At the BEEF-vdW level, NiHf3C (Cmcm) shows an average volume per atom of 16 A^3/atom. At the r²SCAN+rVV10 level, Nb2CuSe6 (C2/m) shows an average volume per atom of 22 A^3/atom. At the r²SCAN+rVV10 level, La2Cr2CSi2 (I4/mmm) (at 2 GPa) shows an average volume per atom of 18 A^3/atom. At the HSE06 level, Co4MnGe6 (I-42m) shows an average volume per atom of 14 A^3/atom. According to optB88-vdW, Ag5Ge (R32) has an average volume per atom of 18 A^3/atom. According to r2SCAN, In4PAsSb2 (Aem2) has an average volume per atom of 31 A^3/atom. According to PET-MAD-S 1.6 (machine-learned potential), AlPd2Pt (Fmmm) has an average volume per atom of 15 A^3/atom. According to PBEsol, Co4SiGe (Pmn21) has an average volume per atom of 11 A^3/atom. According to PET-OMat-S (machine-learned potential), ZnGaInO4 (R3m) (ε_biax = +1.5% in the (11-20) plane) has an average volume per atom of 12 A^3/atom. At the r2SCAN level, CuLa4O7 (C2/m) (uniaxially strained by +1.6% along [100]) shows an average volume per atom of 15 A^3/atom. At the r2SCAN level, Ga4InCu2 (C2/m) (ε_biax = -3% in the (100) plane) shows an average volume per atom of 17 A^3/atom. According to MACE-MPA-0 (machine-learned potential), Zn2CdO3 (P3m1) has an average volume per atom of 14 A^3/atom. According to CHGNet 0.3.0 (machine-learned potential), AlPtZr (P-62m) (uniaxially strained by -1% along [1-100]) has an average volume per atom of 18 A^3/atom. According to LDA, Nb2NaKO6 (Cm) (remark: doubtful) has an average volume per atom of 12 A^3/atom. According to r2SCAN, Hg2Pb3MgTe6 (C2) has an average volume per atom of 41 A^3/atom. According to PBEsol, Sc5P4S (I4/mmm) (at 6 GPa) has an average volume per atom of 17 A^3/atom. At the PET-MAD-S 1.6 (machine-learned potential) level, Cu3Au (P4/nmm) shows an average volume per atom of 13 A^3/atom. In experiments on Cu3Au (Pm-3m), the volume is 13.08 Å³/atom (diffraction). According to Stillinger-Weber (force field), CdTe (P6422) has an average volume per atom of 32 A^3/atom. In the lab, CdTe (F-43m) shows a volume of 34.01 Å³/atom (diffraction). According to SevenNet-0 (machine-learned potential), B7N5P2 (R3m) has an average volume per atom of 8 A^3/atom. At the Stillinger-Weber (force field) level, ZnHg3Te4 (Amm2) shows an average volume per atom of 32 A^3/atom. According to SevenNet-l3i5 (machine-learned potential), SnNi6Mn (P4/mmm) has an average volume per atom of 12 A^3/atom. According to EAM (force field), AlNi4Zr5 (P4/m) (uniaxially strained by -0.8% along [110]) has an average volume per atom of 17 A^3/atom. At the PET-OMat-S (machine-learned potential) level, TaAu3Se4 (Ima2) shows an average volume per atom of 26 A^3/atom. According to LDA, C6Cl6 (P21/c) has an average volume per atom of 17 A^3/atom.